DFT results

r²SCAN gives Ti2NbCN2 (P3m1, #156) an atomic volume of 10.1 A^3/atom.
PET-MAD-S 1.6+D3(BJ) (machine-learned potential) predicts that zinc-blende tin monocarbide has an atomic volume of 15.9 A^3/atom.
GFN1-xTB (tight binding) predicts that Ge3Si (P-4m2, #115) (+3% uniaxial strain along [001]) has an atomic volume of 24.0 A^3/atom.
Measurements on unstrained CdF2 (Fm-3m) find a volume of 13.03 Å³/atom (diffraction). PBE predicts that fluorite CdF2 (Fm-3m) (-1% uniaxial strain along [001]) has an atomic volume of 13.7 A^3/atom.
When CuTlSe2 (I-42d) is measured, the volume is 24.81 Å³/atom (diffraction). r²SCAN gives chalcopyrite CuTlSe2 an atomic volume of 25.7 A^3/atom.
Experimentally, ZnS (F-43m) has a volume of 19.09 Å³/atom (diffraction). PET-OMAD-S (machine-learned potential) predicts that zinc-blende ZnS (F-43m, #216) has an atomic volume of 19.2 A^3/atom.
PBEsol gives CuAu-ordered GaAlAs2 (P-4m2, #115) an atomic volume of 22.8 A^3/atom.
When unstrained GaP (F-43m) is measured, the volume is 20.24 Å³/atom (diffraction). GFN1-xTB (tight binding) gives zinc-blende GaP (F-43m) (+1% biaxial strain in the (001) plane) an atomic volume of 22.8 A^3/atom.